| crystal | space group | system | method | remark | result | lab value |
|---|---|---|---|---|---|---|
| R8 germanium | R-3 | - | DFT-r2SCAN | - | volume 20.9 Å³ per atom | Ge (Fd-3m): volume 22.63 Å³/atom (diffraction) |
| AgFe<sub>3</sub> | Pm-3m | - | DFT-PBEsol | - | ΔH<sub>f</sub> 0.36 eV/atom | - |
| BaFeV3O10 | P-1 | - | PBE+U | - | total magnetic moment per atom 0.00 μB per atom | - |
| NbRuN<sub>2</sub> | P2/m | at the lattice parameters of TaNbN<sub>2</sub> | DFT-r2SCAN | - | calculated band gap 0.00 eV | - |
| Na<sub>2</sub>PbO<sub>2</sub> (sodium plumbite) | C2/c | - | vdW-DF2 | doubtful | harmonic mean of the directional hole effective masses 6.979 m₀ | - |
| InNaO | P4/mmm | +2.25% biaxial strain in the (110) plane, other dimensions held | DFT-PBEsol | - | mean NN distance 2.304 angstrom; shortest Na–neighbor distance in the first coordination shell 2.367 angstrom; longest center-to-vertex distance in the Na coordination polyhedron 2.420 angstrom | - |
| PbAu<sub>2</sub>Ca<sub>2</sub> | P4/mbm | uniaxial strain ∥ [110]: +1% | MACE-MPA-0 (machine-learned potential) | - | volume 25.8 Å³ per atom | unstrained PbAu2Ca2 (P4/mbm): volume 24.72 Å³/atom (293 K, diffraction) |
| ordered Hf<sub>0.5</sub>Zr<sub>0.5</sub>O<sub>2</sub> | P-4m2 | uniaxial strain ∥ [001]: -1% | HSE06@PBE | - | calculated lowest direct bandgap 6.320 eV | - |